Simulation summary

Within PBEsol, zirconium tungsten germanide (Zr2WGe6) in No. 21 is found to have an a of 4.992 angstrom, a cell length b of 8.712 angstrom, a c-axis lattice parameter of 6.871 angstrom, a D_calc of 8.915 g cm⁻³, an average nearest-neighbor distance ⟨dNN⟩ of 2.669 angstrom and a d_min(Ge–first shell) of 2.654 angstrom.

Within PBE, molybdenum ruthenium nitride (MoRuN2) in No. 36 (-2% biaxial strain in the (001) plane) is found to have an a of 5.576 angstrom, a cell length b of 9.560 angstrom, a c-axis lattice parameter of 5.899 angstrom, a D_calc of 9.507 g cm⁻³, an average nearest-neighbor distance ⟨dNN⟩ of 2.046 angstrom and a d_min(Mo–first shell) of 2.058 angstrom.

platinum cobalt nickel silicide (Pt6CoNiSi8) in No. 8 (+1% biaxial strain in the (001) plane) was studied in PBEsol, where its a equals 11.86 angstrom, its cell length b equals 7.142 angstrom, its c-axis lattice parameter equals 5.381 angstrom, its D_calc equals 11.02 g cm⁻³, its average nearest-neighbor distance ⟨dNN⟩ equals 2.360 angstrom and its d_min(Si–first shell) equals 2.310 angstrom.

copper indium gallium selenide (Cu2InGaSe4) in No. 82 (-2% biaxial strain in the (001) plane) was studied in PBE, where its a equals 5.658 angstrom, its c-axis lattice parameter equals 11.85 angstrom, its D_calc equals 5.494 g cm⁻³, its average nearest-neighbor distance ⟨dNN⟩ equals 2.460 angstrom, its d_min(In–first shell) equals 2.631 angstrom and its distance from In to its farthest first-shell neighbor equals 2.631 angstrom.

Within PBE, samarium chromium antimonide (SmCrSb3) in No. 57 is found to have an a of 12.96 angstrom, a cell length b of 6.223 angstrom and a c-axis lattice parameter of 6.115 angstrom.

Within PBE+D3(BJ), titanium rhenium selenide (TiReSe4) in No. 187 (at 1 GPa) is found to have an a of 3.380 angstrom, a c-axis lattice parameter of 12.04 angstrom, a D_calc of 7.665 g cm⁻³, an average nearest-neighbor distance ⟨dNN⟩ of 2.529 angstrom, a d_min(Re–first shell) of 2.519 angstrom and a distance from Re to its farthest first-shell neighbor of 2.519 angstrom.

cobalt hafnium zirconium silicide (Co4HfZrSi4) in No. 12 was studied in PBE, where its a equals 10.33 angstrom, its cell length b equals 3.735 angstrom, its c-axis lattice parameter equals 7.471 angstrom, its D_calc equals 7.632 g cm⁻³, its average nearest-neighbor distance ⟨dNN⟩ equals 2.367 angstrom and its β angle of the conventional unit cell equals 111.2 degrees.

potassium tantalum niobium oxide (K2TaNbO6) in No. 225 was studied in r²SCAN, where its a equals 7.987 angstrom, its D_calc equals 5.842 g cm⁻³ and its average nearest-neighbor distance ⟨dNN⟩ equals 2.161 angstrom.

strontium hafnium titanium oxide (Sr2HfTiO6) in No. 25 was studied in r²SCAN, where its a equals 4.026 angstrom, its cell length b equals 7.971 angstrom, its c-axis lattice parameter equals 4.057 angstrom, its D_calc equals 6.346 g cm⁻³ and its average nearest-neighbor distance ⟨dNN⟩ equals 2.104 angstrom.

Within PBEsol, Ce2Ru3Pt3B4 in P6/mmm is found to have an a of 5.657 angstrom, a c-axis lattice parameter of 5.821 angstrom, a D_calc of 12.47 g cm⁻³, an average nearest-neighbor distance ⟨dNN⟩ of 2.264 angstrom, a d_min(Ce–first shell) of 2.708 angstrom and a distance from Ce to its farthest first-shell neighbor of 2.708 angstrom.

Within PBE, an isolated sheet of Bi2OS2 is found to have an a of 3.965 angstrom, an average nearest-neighbor distance ⟨dNN⟩ of 2.519 angstrom and a distance between the outermost atomic planes of 11.33 angstrom.

Within r²SCAN, Pt6GaBi intermetallic in No. 123 is found to have an a of 4.040 angstrom, a c-axis lattice parameter of 8.004 angstrom, a D_calc of 18.42 g cm⁻³ and an average nearest-neighbor distance ⟨dNN⟩ of 2.769 angstrom.

Within PBEsol, Li3As in P63/mmc is found to have an a of 4.330 angstrom, a c-axis lattice parameter of 7.731 angstrom, a D_calc of 2.533 g cm⁻³ and an average nearest-neighbor distance ⟨dNN⟩ of 2.527 angstrom. When it is measured, a = 4.396 Å (Na3As type) and the density is 2.42 g/cm³ (Na3As type).

Within PBEsol, GaAlIn4As4Sb2 in No. 156 is found to have an a of 4.323 angstrom, a c-axis lattice parameter of 21.12 angstrom, a D_calc of 5.340 g cm⁻³, an average nearest-neighbor distance ⟨dNN⟩ of 2.579 angstrom, a d_min(In–first shell) of 2.634 angstrom and a distance from In to its farthest first-shell neighbor of 2.825 angstrom.

Within PBEsol, CrVB7C in No. 6 (+2.25% biaxial strain in the (001) plane) is found to have an a of 4.830 angstrom, a cell length b of 2.884 angstrom, a c-axis lattice parameter of 5.434 angstrom, a D_calc of 4.182 g cm⁻³, an average nearest-neighbor distance ⟨dNN⟩ of 1.792 angstrom and a d_min(C–first shell) of 1.684 angstrom.

Within PBE, cadmium zinc oxide (CdZn2O3) in No. 5 is found to have an a of 10.74 angstrom, a cell length b of 4.790 angstrom, a c-axis lattice parameter of 6.791 angstrom, a D_calc of 5.839 g cm⁻³, an average nearest-neighbor distance ⟨dNN⟩ of 2.041 angstrom and a β angle of the conventional unit cell of 108.5 degrees.

CoCuAl2 intermetallic in No. 123 was studied in PBE, where its a equals 2.896 angstrom, its c-axis lattice parameter equals 5.984 angstrom, its D_calc equals 5.836 g cm⁻³ and its average nearest-neighbor distance ⟨dNN⟩ equals 2.509 angstrom.

ordered Ta0.6Nb0.4N in No. 38 (-0.5% biaxial strain in the (001) plane) was studied in r²SCAN, where its a equals 2.867 angstrom, its cell length b equals 2.928 angstrom, its c-axis lattice parameter equals 25.57 angstrom, its D_calc equals 12.36 g cm⁻³, its average nearest-neighbor distance ⟨dNN⟩ equals 2.213 angstrom and its d_min(Nb–first shell) equals 2.226 angstrom.

Within PBEsol, MnFeCo3Ni3 in P-4m2 is found to have an a of 3.511 angstrom, a c-axis lattice parameter of 6.873 angstrom, a D_calc of 9.088 g cm⁻³, an average nearest-neighbor distance ⟨dNN⟩ of 2.443 angstrom, a d_min(Ni–first shell) of 2.452 angstrom and a distance from Ni to its farthest first-shell neighbor of 2.483 angstrom.

Within r²SCAN, Ir3Co7 intermetallic in No. 156 (at 10 GPa) is found to have an a of 2.594 angstrom, a c-axis lattice parameter of 20.10 angstrom, a D_calc of 14.02 g cm⁻³, an average nearest-neighbor distance ⟨dNN⟩ of 2.461 angstrom, a d_min(Co–first shell) of 2.392 angstrom and a distance from Co to its farthest first-shell neighbor of 2.594 angstrom.

Nb2AlC MAX phase in P63/mmc was studied in PBE, where its a equals 3.116 angstrom, its c-axis lattice parameter equals 13.93 angstrom, its D_calc equals 6.371 g cm⁻³, its average nearest-neighbor distance ⟨dNN⟩ equals 2.358 angstrom, its d_min(Al–first shell) equals 2.876 angstrom and its distance from Al to its farthest first-shell neighbor equals 3.116 angstrom. Measurements on it find a = 3.1, c = 13.8 Å (MAX phase) and a density of 6.5 g/cm³.

trisilver arsenide in No. 185 (+3% biaxial strain in the (0001) plane) was studied in PBEsol, where its a equals 7.990 angstrom, its c-axis lattice parameter equals 7.929 angstrom, its D_calc equals 9.058 g cm⁻³, its average nearest-neighbor distance ⟨dNN⟩ equals 2.665 angstrom, its d_min(As–first shell) equals 2.626 angstrom and its distance from As to its farthest first-shell neighbor equals 3.391 angstrom.

chromium iron carbide (Cr2Fe2C) in No. 123 (+1% uniaxial strain along [001]) was studied in PBE (remark: doubtful), where its a equals 3.676 angstrom, its c-axis lattice parameter equals 3.873 angstrom, its D_calc equals 7.224 g cm⁻³, its average nearest-neighbor distance ⟨dNN⟩ equals 2.010 angstrom, its d_min(Cr–first shell) equals 1.937 angstrom and its distance from Cr to its farthest first-shell neighbor equals 2.670 angstrom.

Within r²SCAN, antifluorite dirubidium selenide is found to have an a of 8.052 angstrom, a D_calc of 3.179 g cm⁻³, an average nearest-neighbor distance ⟨dNN⟩ of 3.487 angstrom, a d_min(Se–first shell) of 3.487 angstrom and a distance from Se to its farthest first-shell neighbor of 3.487 angstrom. Experiment gives Rb2Se (Fm-3m) a = 8.01 Å (cubic) and a density of 3.22 g/cm³ (cubic, 298 K).

Within PBEsol, a sheet of TiVS2Se2 is found to have an a of 3.287 angstrom, a cell length b of 5.705 angstrom, an average nearest-neighbor distance ⟨dNN⟩ of 2.395 angstrom and a distance between the outermost atomic planes of 3.211 angstrom.

Within LDA, cubic barium zirconium oxide in No. 221 is found to have an a of 4.161 angstrom, a D_calc of 6.375 g cm⁻³, an average nearest-neighbor distance ⟨dNN⟩ of 2.253 angstrom, a d_min(Zr–first shell) of 2.080 angstrom and a distance from Zr to its farthest first-shell neighbor of 2.080 angstrom. Experiment gives it a = 4.19 Å and a density of 6.26 g/cm³ (cubic, theoretical (X-ray) density).

Within PBE, ordered W0.75Mo0.25Si2 in No. 10 is found to have an a of 4.553 angstrom, a cell length b of 4.566 angstrom, a c-axis lattice parameter of 7.902 angstrom, a D_calc of 8.816 g cm⁻³, an average nearest-neighbor distance ⟨dNN⟩ of 2.611 angstrom and a β angle of the conventional unit cell of 90.22 degrees.

Ir4Mo2NbTaSi4 in No. 6 (-1.6% biaxial strain in the (001) plane) was studied in PBEsol, where its a equals 6.204 angstrom, its cell length b equals 3.737 angstrom, its c-axis lattice parameter equals 7.270 angstrom, its D_calc equals 13.27 g cm⁻³, its average nearest-neighbor distance ⟨dNN⟩ equals 2.440 angstrom and its d_min(Nb–first shell) equals 2.623 angstrom.

PbSn4 intermetallic in No. 119 was studied in PBEsol, where its a equals 4.682 angstrom, its c-axis lattice parameter equals 33.08 angstrom, its D_calc equals 6.248 g cm⁻³ and its average nearest-neighbor distance ⟨dNN⟩ equals 2.856 angstrom.

Within r²SCAN, ordered Ge0.75Si1.25C in No. 6 (+2.4% biaxial strain in the (100) plane) is found to have an a of 4.769 angstrom, a cell length b of 3.072 angstrom, a c-axis lattice parameter of 11.45 angstrom, a D_calc of 4.025 g cm⁻³, an average nearest-neighbor distance ⟨dNN⟩ of 1.951 angstrom and a d_min(Si–first shell) of 1.857 angstrom.

La7Ni3 intermetallic in No. 186 was studied in PBEsol, where its a equals 9.885 angstrom, its c-axis lattice parameter equals 6.320 angstrom, its D_calc equals 7.131 g cm⁻³, its average nearest-neighbor distance ⟨dNN⟩ equals 2.821 angstrom, its d_min(La–first shell) equals 2.797 angstrom and its distance from La to its farthest first-shell neighbor equals 3.046 angstrom. As measured, it has a = 10.14, c = 6.475 Å (diffraction).

Within PBEsol, lead metatantalate in No. 62 is found to have an a of 11.07 angstrom, a cell length b of 7.646 angstrom, a c-axis lattice parameter of 5.665 angstrom, a D_calc of 9.211 g cm⁻³, an average nearest-neighbor distance ⟨dNN⟩ of 2.011 angstrom and a d_min(Pb–first shell) of 2.542 angstrom.